DFT results

When orthorhombic Co8Fe2MnNi in No. 35 (-1.2% (001) biaxial strain) is calculated with GGA-PBE, the magnetic moment is 1.8 Bohr magnetons per atom.

We ran GGA-PBE on trigonal La3Mn4Si6 in No. 164 and found that its magnetic moment is 0.6 Bohr magnetons per atom.

When rhombohedral BrFe2P in No. 166 (pressure: 9 GPa) is calculated with WC, the magnetic moment is 0.5 Bohr magnetons per atom.

When cubic LiO8Ti4Tl in No. 216 is calculated with RPBE, the magnetic moment is 0.1 Bohr magnetons per atom.

We ran PBE+U on GdCo2Ga9 in P6/mmm and found that its magnetic moment is 0.6 Bohr magnetons per atom.

We ran GGA-PBE on Fe5Mn in P-3m1 and found that its magnetic moment is 0.9 Bohr magnetons per atom.

When L12 FePt3 in No. 221 is calculated with GGA-PBEsol (remark: not the ground state; doubtful), the magnetic moment is 1.0 Bohr magnetons per atom. As measured, Fe0.25Pt0.75 (alloy, Fm-3m) has a saturation moment per atom of 0.94 μB (4.2 K, magnetization).

We ran GGA-PBEsol on orthorhombic CrN4Nb2W in No. 38 (-2% (001) biaxial strain) and found that its magnetic moment is 0.2 Bohr magnetons per atom.